DFT results

DFT (r2SCAN) gives Sn3PtS7Se (R3m, #160) (remark: doubtful: it includes the strain energy of another functional's geometry) a heat of formation of -0.50 eV/atom. PBE+U gives cobalt(II) fluoride (P42/mnm, #136) a highest spin magnetic moment among all atomic sites of 2.750 Bohr magnetons. Experiment gives it an ordered moment of 2.57 μB (for Co, at a low temperature). WC predicts that Ti2B (Fd-3m, #227) (using the Ti2C cell parameters) has a density of states N(E) averaged over approximately EF ± 0.4 eV of 0.898 states/eV per atom. HSE06@PBE predicts that In4GaAlN6 (Cm, #8) (-1% uniaxial strain parallel to [001]) has a calculated VBM–CBM gap of 1.40 eV. PBE0 gives ordered Mg0.2Zn0.8S (R3m, #160) (-3.6% uniaxial strain parallel to [11-20]) a calculated VBM–CBM gap of 4.03 eV. PET-OMAD-S (machine-learned potential) gives ordered BaZr0.5Ti0.5O3 (P4mm, #99) (ε_biax = -3% in the (110) plane) a strain energy of 23.77 meV atom⁻¹ and an average in-plane stress (tensile positive) of -9.947 GPa. PET-OMat-S (machine-learned potential) gives B4 magnesium selenide a cell volume per atom of 27.0 Å³/atom. DFT-PBEsol predicts that ordered Ga0.25Al0.75Sb0.5As0.5 (Pm, #6) (+1% uniaxial strain parallel to [010]) has a cell volume per atom of 26.0 Å³/atom.